formula; system; method; computed band gap [eV]; expt.
(0001) C40 niobium disilicide surface; 8.8 Å thick; DFT-PBEsol; 0.00; bulk NbSi2 (P6222): band gap 0 eV (a metal, no gap)